tungsten tantalum chromium nitride (WTa5Cr2N8) (space group C2/m, No. 12), without spin polarization; GGA-PBEsol; mean atomic volume: 10 Å³ per atom
GeSi4C5 (space group I-4m2, No. 119), ε_[110] = -2.4%, uniaxial; GGA-PBEsol; mean atomic volume: 11 Å³ per atom
InGaO3 (space group R3c), R3 order with 100% unlike pairs; GGA-PBE; mean atomic volume: 12 Å³ per atom; vs expt.: InGaO3 (P63/mmc): volume 11.42 Å³/atom (diffraction)
Al3As2Sb (space group P3m1); PET-MAD-S 1.6 (machine-learned potential); mean atomic volume: 25 Å³ per atom
tungsten molybdenum nitride (W2MoN3) (space group P-6m2, No. 187); SevenNet-l3i5 (machine-learned potential); mean atomic volume: 10 Å³ per atom
Al2PSb (space group P-4m2), -2.4% uniaxial strain along [100]; PET-OMat-S (machine-learned potential); mean atomic volume: 25 Å³ per atom
Ge2STe (space group P4/mmm); CHGNet 0.3.0 (machine-learned potential); mean atomic volume: 24 Å³ per atom
barium titanate (space group Pm-3m, No. 221); PET-OMat-S (machine-learned potential); mean atomic volume: 13 Å³ per atom; vs expt.: volume 12.89 Å³/atom (diffraction)
Ga6P3As2Sb (space group P1); MACE-MPA-0+D3(BJ) (machine-learned potential); mean atomic volume: 22 Å³ per atom
hcp Ag (space group P63/mmc); r²SCAN; mean atomic volume: 17 Å³ per atom; vs expt.: volume 17.81 Å³/atom (diffraction)
barium aluminum tantalate (space group P4/mmm, No. 123); GGA-PBE; mean atomic volume: 13 Å³ per atom
HfSi2O6 (space group C222); GGA-PBEsol; mean atomic volume: 17 Å³ per atom